Computed values

When MgHg4STe4 (Imm2) is calculated with r2SCAN, the lattice parameter a is 4.551 angstrom, the unit-cell edge length b is 4.574 angstrom, the length of lattice vector c is 31.52 angstrom, the ρ is 6.929 g/cm3 and the mean nearest-neighbour distance is 2.741 angstrom.
We ran HSE06 on GaAlO<sub>3</sub> (Pmn2<sub>1</sub>, #31) and found that its lattice parameter a is 3.058 angstrom, its unit-cell edge length b is 4.742 angstrom, its length of lattice vector c is 9.844 angstrom, its ρ is 3.367 g/cm3 and its mean nearest-neighbour distance is 1.736 angstrom.
When ScInAlN<sub>3</sub> (P3m1, #156) is calculated with r2SCAN, the lattice parameter a is 3.129 angstrom, the length of lattice vector c is 7.645 angstrom, the ρ is 5.861 g/cm3, the mean nearest-neighbour distance is 2.178 angstrom, the minimum distance from In to its nearest neighbors is 2.277 angstrom and the distance from In to its farthest first-shell neighbor is 2.311 angstrom.
When Sn<sub>2</sub>Pb<sub>2</sub>S<sub>3</sub>Se (Cm, #8) is calculated with PBEsol, the lattice parameter a is 13.77 angstrom, the unit-cell edge length b is 4.150 angstrom, the length of lattice vector c is 7.193 angstrom, the ρ is 6.786 g/cm3, the mean nearest-neighbour distance is 2.879 angstrom and the lattice parameter β (conventional cell) is 99.97 degrees.
When TeO3 (R-3c) is calculated with r2SCAN (remark: doubtful: two programs disagree under PBEsol), the lattice parameter a is 4.936 angstrom, the length of lattice vector c is 13.06 angstrom, the mean nearest-neighbour distance is 1.914 angstrom, the minimum distance from Te to its nearest neighbors is 1.914 angstrom and the distance from Te to its farthest first-shell neighbor is 1.914 angstrom. As measured, it has a = 4.908, c = 13.061 Å (diffraction).
We ran r2SCAN on MnPtCu2 (I4/mmm) (+3% uniaxial strain along [110]) and found that its lattice parameter a is 3.797 angstrom, its length of lattice vector c is 7.415 angstrom, its ρ is 11.72 g/cm3, its mean nearest-neighbour distance is 2.646 angstrom, its minimum distance from Cu to its nearest neighbors is 2.646 angstrom and its distance from Cu to its farthest first-shell neighbor is 2.723 angstrom.
We ran r2SCAN on FrAu<sub>2</sub>CuSe<sub>2</sub> (C2/m, #12) (-2% uniaxial strain along [010]) and found that its lattice parameter a is 9.303 angstrom, its unit-cell edge length b is 6.426 angstrom, its length of lattice vector c is 6.499 angstrom, its ρ is 7.193 g/cm3, its mean nearest-neighbour distance is 2.586 angstrom and its minimum distance from Fr to its nearest neighbors is 3.723 angstrom.
When rutile SnO<sub>2</sub> (-3% uniaxial strain along [110]) is calculated with r2SCAN, the lattice parameter a is 4.687 angstrom, the length of lattice vector c is 3.249 angstrom, the ρ is 7.016 g/cm3, the mean nearest-neighbour distance is 2.030 angstrom, the minimum distance from Sn to its nearest neighbors is 2.006 angstrom and the distance from Sn to its farthest first-shell neighbor is 2.084 angstrom. Experiment gives unstrained SnO2 (cassiterite, P42/mnm) a = 4.73, c = 3.18 Å. Experiment gives unstrained SnO2 (tetragonal, P42/mnm) a density of 6950 kg/m³ (293 K).
We ran HSE06 on α-cristobalite SiO<sub>2</sub> (P4<sub>1</sub>2<sub>1</sub>2, #92) and found that its lattice parameter a is 5.066 angstrom, its length of lattice vector c is 7.083 angstrom, its ρ is 2.195 g/cm3, its mean nearest-neighbour distance is 1.609 angstrom, its minimum distance from O to its nearest neighbors is 1.609 angstrom and its distance from O to its farthest first-shell neighbor is 1.609 angstrom. When it is measured, a = 4.971, c = 6.918 Å (tetragonal) and the density is 2.26 g/cm³ (cristobalite, X-ray density, phase in fly ash sintered at 1200 C, X-ray diffraction).
When Y<sub>4</sub>N<sub>2</sub>S<sub>2</sub>Se (C2/m, #12) is calculated with HSE06, the lattice parameter a is 12.97 angstrom, the unit-cell edge length b is 3.843 angstrom, the length of lattice vector c is 10.01 angstrom, the ρ is 4.470 g/cm3, the mean nearest-neighbour distance is 2.367 angstrom and the lattice parameter β (conventional cell) is 128.3 degrees.
We ran r2SCAN on Sn<sub>4</sub>S<sub>7</sub>Te (R3m, #160) and found that its lattice parameter a is 7.585 angstrom, its length of lattice vector c is 18.07 angstrom, its ρ is 4.574 g/cm3 and its mean nearest-neighbour distance is 2.608 angstrom.
We ran PBEsol on Ga<sub>5</sub>P<sub>3</sub>As<sub>2</sub> (Cm, #8) and found that its lattice parameter a is 12.96 angstrom, its unit-cell edge length b is 3.908 angstrom, its length of lattice vector c is 9.567 angstrom, its ρ is 4.660 g/cm3, its mean nearest-neighbour distance is 2.372 angstrom and its lattice parameter β (conventional cell) is 119.5 degrees.
When sinoite (Si<sub>2</sub>N<sub>2</sub>O) (+3% biaxial strain in the (001) plane) is calculated with r2SCAN, the lattice parameter a is 9.155 angstrom, the unit-cell edge length b is 5.667 angstrom, the length of lattice vector c is 4.806 angstrom, the ρ is 2.669 g/cm3, the mean nearest-neighbour distance is 1.680 angstrom and the minimum distance from Si to its nearest neighbors is 1.648 angstrom. As measured, Si2N2O (Cmc21) has a = 8.871, b = 5.491, c = 4.85 Å (diffraction, on the paper's own axes). As measured, unstrained Si2N2O (sinoite, Cmc21) has a density of 2.84 g/cm³.
We ran HSE06 on WCdBa2O6 (#87) (under 4 GPa pressure) and found that its lattice parameter a is 5.828 angstrom, its length of lattice vector c is 8.327 angstrom, its ρ is 7.831 g/cm3, its mean nearest-neighbour distance is 2.111 angstrom, its minimum distance from Cd to its nearest neighbors is 2.247 angstrom and its distance from Cd to its farthest first-shell neighbor is 2.256 angstrom.
We ran r2SCAN on PtCu (P4mm, #99) and found that its lattice parameter a is 2.755 angstrom, its length of lattice vector c is 10.61 angstrom, its ρ is 16.00 g/cm3 and its mean nearest-neighbour distance is 2.577 angstrom. When PtCu (rhombohedral mineral, R-3m) is measured, the density is 15.63 g/cm³ (calculated from X-ray cell).
When 2H-WS2 (P63/mmc) (+0.75% biaxial strain in the (0001) plane) is calculated with r2SCAN+D3(BJ), the lattice parameter a is 3.193 angstrom, the length of lattice vector c is 12.36 angstrom, the ρ is 7.546 g/cm3, the mean nearest-neighbour distance is 2.410 angstrom, the minimum distance from S to its nearest neighbors is 2.410 angstrom and the distance from S to its farthest first-shell neighbor is 2.410 angstrom. Experimentally, unstrained WS2 (2H, P63/mmc) has a = 3.15, c = 12.27 Å. Experimentally, unstrained WS2 (C7, P63/mmc) has a density of 7.5 g/cm³.
When KNaAl<sub>2</sub>Si<sub>2</sub> (P4mm, #99) is calculated with r2SCAN, the lattice parameter a is 4.160 angstrom, the length of lattice vector c is 8.077 angstrom, the ρ is 2.046 g/cm3 and the mean nearest-neighbour distance is 2.778 angstrom.
When SrPb<sub>5</sub>S<sub>6</sub> (C2/m, #12) (at 1.5 GPa) is calculated with HSE06, the lattice parameter a is 7.265 angstrom, the unit-cell edge length b is 12.59 angstrom, the length of lattice vector c is 7.268 angstrom, the ρ is 6.975 g/cm3, the mean nearest-neighbour distance is 2.962 angstrom and the ⟨d<sub>NN</sub>⟩ (S site, 6-fold coordination) is 2.967 angstrom.
When Sn<sub>5</sub>Si<sub>3</sub> (Amm2, #38) is calculated with r2SCAN, the lattice parameter a is 4.349 angstrom, the unit-cell edge length b is 8.629 angstrom, the length of lattice vector c is 12.38 angstrom, the ρ is 4.847 g/cm3, the mean nearest-neighbour distance is 2.579 angstrom and the average nearest-neighbor distance around Sn (CN = 4) is 2.720 angstrom.
When GaAl<sub>3</sub>N<sub>2</sub>P<sub>2</sub> (P3m1, #156) is calculated with r2SCAN, the lattice parameter a is 3.503 angstrom, the length of lattice vector c is 11.54 angstrom, the ρ is 3.259 g/cm3 and the mean nearest-neighbour distance is 2.062 angstrom.
When Ac2O3 (P-3m1) (at 12 GPa) is calculated with HSE06, the lattice parameter a is 4.016 angstrom, the length of lattice vector c is 5.903 angstrom, the ρ is 10.11 g/cm3, the mean nearest-neighbour distance is 2.471 angstrom, the minimum distance from O to its nearest neighbors is 2.411 angstrom and the distance from O to its farthest first-shell neighbor is 2.709 angstrom. Measurements on Ac2O3 (P-3m1) at ambient pressure find a density of 9.19 g/cm³ (printed as specific gravity). Measurements on Ac2O3 (hexagonal La2O3 type, P-3m1) at ambient pressure find a = 4.07, c = 6.29 Å (X-ray diffraction).
When CuHg<sub>2</sub>GaSe<sub>4</sub> (I-4, #82) is calculated with r2SCAN, the lattice parameter a is 5.928 angstrom, the length of lattice vector c is 11.55 angstrom, the ρ is 6.956 g/cm3 and the mean nearest-neighbour distance is 2.478 angstrom.
When Zn<sub>2</sub>STe (P3m1, #156) (+1.2% biaxial strain in the (11-20) plane) is calculated with HSE06, the lattice parameter a is 4.123 angstrom, the length of lattice vector c is 20.35 angstrom, the ρ is 4.880 g/cm3, the mean nearest-neighbour distance is 2.453 angstrom, the minimum distance from S to its nearest neighbors is 2.352 angstrom and the distance from S to its farthest first-shell neighbor is 2.485 angstrom.
We ran r2SCAN on NaAlSe<sub>2</sub> (I4/mcm, #140) and found that its lattice parameter a is 7.638 angstrom, its length of lattice vector c is 6.338 angstrom, its ρ is 3.735 g/cm3, its mean nearest-neighbour distance is 2.600 angstrom and its average nearest-neighbor distance around Al (CN = 4) is 2.410 angstrom. In the lab, it shows a = 7.76, c = 6.16 Å (diffraction cell quoted from ICSD 44704).
When TeSe<sub>2</sub> (C2/m, #12) (+1% uniaxial strain along [001]) is calculated with r2SCAN+D3(BJ), the lattice parameter a is 7.952 angstrom, the unit-cell edge length b is 3.935 angstrom, the length of lattice vector c is 5.387 angstrom, the ρ is 5.629 g/cm3, the mean nearest-neighbour distance is 2.549 angstrom and the minimum distance from Se to its nearest neighbors is 2.402 angstrom.
When cinnabar CdTe is calculated with PBEsol, the lattice parameter a is 4.527 angstrom, the length of lattice vector c is 10.27 angstrom, the ρ is 6.561 g/cm3 and the mean nearest-neighbour distance is 2.836 angstrom. Experiment gives CdTe (F-43m) a density of 5.84 g/cm³.
When Ta3WCo2 (Fmm2) (-1.5% biaxial strain in the (001) plane) is calculated with r2SCAN, the lattice parameter a is 4.829 angstrom, the unit-cell edge length b is 8.473 angstrom, the length of lattice vector c is 8.640 angstrom, the ρ is 15.87 g/cm3, the mean nearest-neighbour distance is 2.519 angstrom and the minimum distance from W to its nearest neighbors is 2.558 angstrom.
When Mg<sub>2</sub>Pt<sub>6</sub>B (Fm-3m, #225) is calculated with r2SCAN, the lattice parameter a is 8.080 angstrom, the ρ is 15.49 g/cm3 and the mean nearest-neighbour distance is 2.253 angstrom.
When Lu<sub>2</sub>ZnIn (I4/mmm, #139) is calculated with PBEsol, the lattice parameter a is 5.003 angstrom, the length of lattice vector c is 7.081 angstrom, the ρ is 9.934 g/cm3, the mean nearest-neighbour distance is 3.064 angstrom and the average nearest-neighbor distance around Lu (CN = 8) is 3.064 angstrom.
We ran r2SCAN on Hf<sub>2</sub>TaNbC<sub>4</sub> (I4/mmm, #139) and found that its lattice parameter a is 4.553 angstrom, its length of lattice vector c is 9.082 angstrom, its ρ is 11.97 g/cm3 and its mean nearest-neighbour distance is 2.262 angstrom.
We ran HSE06 on Ba2Bi2O5 (P21/c) and found that its lattice parameter a is 7.465 angstrom, its unit-cell edge length b is 7.457 angstrom, its length of lattice vector c is 6.282 angstrom, its ρ is 7.462 g/cm3, its mean nearest-neighbour distance is 2.197 angstrom and its lattice parameter β (conventional cell) is 100.5 degrees. Experiment gives it a = 7.341, b = 7.579, c = 6.072 Å (synchrotron X-ray and neutron powder diffraction, on the paper's own axes).
We ran r2SCAN on Al<sub>5</sub>As<sub>2</sub>Sb<sub>3</sub> (I-4m2, #119) (+2% biaxial strain in the (001) plane) and found that its lattice parameter a is 4.316 angstrom, its length of lattice vector c is 29.30 angstrom, its ρ is 3.955 g/cm3, its mean nearest-neighbour distance is 2.585 angstrom, its minimum distance from As to its nearest neighbors is 2.533 angstrom and its distance from As to its farthest first-shell neighbor is 2.534 angstrom.